Calculated properties

PBEsol run on ZnPbSrO2ICl (Cm) finished: hole conductivity effective mass (directional harmonic mean) = 0.794 m_e, Hill-averaged shear modulus G_H = 15.85 GPa, aggregate Young's modulus Y (VRH) = 40.23 GPa, Voigt-Reuss-Hill Poisson ratio ν_VRH = 0.269, longitudinal sound velocity v_l (polycrystalline) = 2.940 km s⁻¹
PBEsol run on HfAu4 (I4/m) finished: DOS within ~0.2 eV of E_F = 0.283 states/eV per atom
SevenNet-0 (machine-learned potential) run on AuLiO2 (Cmcm) finished: E_f = -0.77 eV per atom
HSE06 run on Mg3Cd2HgSe6 (P3m1), on the lattice of Mg3Cd2HgS6 finished: computed lowest direct bandgap = 1.831 eV
evGW@r2SCAN run on Sc2GaAlN4 (P2/m) finished: computed electronic band gap = 2.72 eV
evGW0@PBEsol run on NbTlO3 (P4mm) finished: computed electronic band gap = 3.42 eV
B1WC run on In3P2As (Imm2) finished: computed electronic band gap = 1.01 eV
AM05 run on half-Heusler PdTiGe finished: average volume per atom = 16.9 Å³ per atom [measured: PdTiGe (P-62m): volume 15.52 Å³/atom (293 K, diffraction)]
rVV10 run on CaZn2P2 (P-3m1), +1.5% uniaxial strain along [11-20] finished: computed electronic band gap = 0.66 eV
MS1 run on Sr4As2HBr (R-3m) finished: electron effective mass m* = 0.68 m_e
PBEsol run on B5N3Sb2 (Imm2) finished: wavenumber of the lowest-lying optical phonon at the Brillouin zone centre (negative if imaginary) = 49.38 cm⁻¹
HSE06+D3(BJ) run on SnAcMgBr (R-3m) finished: wavenumber of the lowest-lying optical phonon at the Brillouin zone centre (negative if imaginary) = 37.14 cm⁻¹
MACE-MPA-0 (machine-learned potential) run on Ce2O2Se (P-3m1), on the lattice of Yb2O2Se (remark: doubtful: it relaxed to a cell whose proportions differ from the given one's by over 8%) finished: wavenumber of the lowest-lying optical phonon at the Brillouin zone centre (negative if imaginary) = 95.42 cm⁻¹
r2SCAN run on Mg3CaSe4 (Cm), pressurized to 3 GPa finished: longest Mg bond length in the first coordination shell = 2.762 Å, change in cell volume = -12.28 %
r2SCAN-L run on γ'-MoC finished: average volume per atom = 10.5 Å³ per atom
OFR2 run on W4VZr (F-43m) finished: DOS within ~0.2 eV of E_F = 0.616 states/eV per atom
LDA run on SnCa2Se2S2 (Pbam) finished: E_f = -1.46 eV per atom
r2SCAN run on Ir3ScC (Pm-3m) finished: density ρ = 15.05 g cm⁻³, mean nearest-neighbor separation = 2.231 Å, cell length a = 4.120 Å, mean bond length between the Ir site and its 2 nearest neighbours = 2.060 Å [measured: a = 3.994 Å (filled Cu3Au type, slightly carbon-deficient ScIr3C1-x, in equilibrium with ScIr2 and C)]
r2SCAN run on GaIn4N5 (I-4) (remark: without LO-TO splitting) finished: highest-frequency Γ mode without LO–TO splitting = 614 cm⁻¹
HSE06+D3(BJ) run on SnTe2 (R-3m) (remark: without LO-TO splitting) finished: highest-frequency Γ mode without LO–TO splitting = 192 cm⁻¹
HSE06 run on InTi5 (P-62m), (0001) in-plane biaxial strain of -0.5% finished: DOS within ~0.2 eV of E_F = 0.557 states/eV per atom, energy relative to the unstrained structure = 0.745 meV atom⁻¹, mean in-plane normal stress in the tension-positive convention = -1.345 GPa
r2SCAN+D3(BJ)-ATM run on Zn2Zr3O8 (C2/m) finished: electron effective mass m* = 0.76 m_e
BEEF-vdW run on ScNi4Ga (Cmmm) (remark: without LO-TO splitting) finished: highest-frequency Γ mode without LO–TO splitting = 348 cm⁻¹
r2SCAN+rVV10 run on CuZnZr (P-6m2), same cell size and shape as ZrAuCu finished: basal-plane ρλ = 20.49 10⁻¹⁶ Ω m², out-of-plane (c-axis) ρλ product = 5.691 10⁻¹⁶ Ω m²
PBEsol run on RuTiO3 (R-3) finished: E_f = -1.94 eV per atom
LDA (VWN) run on NbP2 (Immm) finished: DOS within ~0.2 eV of E_F = 0.159 states/eV per atom
r2SCAN run on τ-AlMn finished: DOS within ~0.2 eV of E_F = 0.512 states/eV per atom, average Fermi velocity = 5.396 10⁵ m/s, near-E_F spin polarization = -44.79 %, maximum site-projected spin moment = 2.888 Bohr magnetons [measured: AlMn (τ, P4/mmm): ordered moment 1.94 μB (for Mn)]
r2SCAN run on AlSc2Y2N5 (Immm) finished: hole conductivity effective mass (directional harmonic mean) = 0.397 m_e
HSEsol run on GaPt5P (P4/mmm), uniaxially strained by -4.5% along [110] finished: average volume per atom = 14.3 Å³ per atom
PET-MAD-S 1.6 (machine-learned potential) run on LiRbTeBr6 (P312) finished: average volume per atom = 36.9 Å³ per atom
r2SCAN run on rhombohedral BiBaO3, (11-20) in-plane biaxial strain of +1.5% finished: c-axis length = 15.19 Å, density ρ = 7.814 g cm⁻³, mean nearest-neighbor separation = 2.269 Å [measured: unstrained BiBaO3 (R-3): a = 6.173, c = 15.015 Å (diffraction); unstrained BiBaO3 (orthorhombic): density 7.88 g/cm³]
r2SCANh run on CsRbPb2STe2 (Cm), +3.6% shear strain between [001] and [010] finished: computed lowest direct bandgap = 1.929 eV